Computed values

Measurements on HgTe (F-43m) find a volume of 34.01 Å³/atom (diffraction).
Q: What does GGA-PBEsol give for HgTe (space group Pmmn)?
A: The atomic volume is 37.4 Å^3/atom.

Q: What does GGA-PBEsol give for Al3In2NiY3 (space group P-62m) (remark: without LO-TO splitting)?
A: The highest phonon wavenumber at q = 0 (without LO–TO splitting) is 322 cm-1.

Experimentally, unstrained LaPO4 (P21/c) has an optical gap of 8.0 eV (host exciton creation energy near 10 K).
Q: What does HSE give for LaPO4 (space group I41/a) (on the lattice of LaAsO4)?
A: The computed bandgap energy is 6.38 eV.

Task: estimate the r²SCAN result for CsRb3Te2 (space group P-4m2).
Answer: atomic volume 54.2 Å^3/atom

Q: What does HISS give for ZrSnO4 (space group Cmmm) (at 4 GPa)?
A: The atomic volume is 12.0 Å^3/atom.

Task: estimate the PBEsol+DMFT result for PdCoSi (space group P4/nmm).
Answer: largest long-lived d-shell local moment in the paramagnetic state 0.229 μB, largest equal-time local magnetic moment of any d shell 1.357 μB and quasiparticle mass enhancement 1/Z 1.420

Q: What does GGA-PBEsol give for AgLi2LaP2 (space group P-3m1) (+1.5% uniaxial strain along [0001])?
A: The computed minimum direct band gap is 0.250 eV.

Q: What does r²SCAN give for HfLu2O5 (space group C2/c)?
A: The computed minimum direct band gap is 5.120 eV.